Calculated properties

Formula & Space group & System & Method & Remark & Result & observed \\
\hline
GeC & No. 194 & free-standing 2D crystal, N = 5 layers & LDA+SOC & - & ionization potential (IP) 5.21 eV & - \\
Pb$_{4}$SnS$_{4}$Se(100) & No. 107 & film thickness 8.5 Å & r2SCAN+rVV10 & - & ionization potential (IP) 4.79 eV & - \\
alpha-Si$_{3}$N$_{4}$ & No. 159 & - & SevenNet-0 (machine-learned potential) & - & enthalpy of formation -1.15 eV per atom & formation enthalpy -828.9 kJ/mol (α) \\
B2 NiMn(110) & - & film thickness 8.1 Å & WC & - & density of electronic states g(E) within roughly 0.2 eV on either side of the Fermi level 0.627 states/eV per atom; DOS spin polarization near E$_{F}$ -25.02 %; maximum local spin moment 3.761 μB & - \\
body-centered tetragonal In & - & substitutional gallium (GaIn), 12.5% Ga doping & PBEsol+SOC & doubtful: the k-mesh, or the interpolation on it, may be too coarse & density of electronic states g(E) within roughly 0.4 eV on either side of the Fermi level 0.493 states/eV per atom & - \\
ScGaInAlO$_{6}$ & No. 8 & - & PBEsol & - & enthalpy of mixing ΔH$_{mix}$ from the Cm end members Sc$_{2}$InAlO$_{6}$ and Ga$_{2}$InAlO$_{6}$ -53.15 meV/atom & - \\
1T-NbSe2 & P-3m1 & sheet, 2 layers & PBE & - & work function Φ 4.98 eV & NbSe2 (P63/mmc): work function 5.9 eV \\
CuInO$_{2}$(11$\bar{2}$0) & No. 160 & film thickness 3.4 Å & r2SCAN & - & ionization potential (IP) 5.14 eV & - \\
PdAg3 & P-6m2 & (11-20) surface, 8.5 Å film & PBE & doubtful & density of electronic states g(E) within roughly 0.2 eV on either side of the Fermi level 0.548 states/eV per atom & - \\
B1 GdN & - & - & r2SCAN & - & computed band-gap energy 0.00 eV & GdN (Fm-3m): band gap 0.95 eV (film, 95 nm, optical absorption) \\
Si$_{3}$GeSn$_{2}$(100) & No. 44 & 4.1 Å thick hydrogen-passivated film & HSE06 & - & computed direct gap E$_{g}$,dir 2.181 eV & - \\
CsI$_{3}$(001) & No. 62 & film thickness 5.0 Å & r2SCAN & - & mean NN distance 3.155 Å; slab thickness between the outermost nuclei 5.030 Å; shortest interatomic distance 2.850 Å & - \\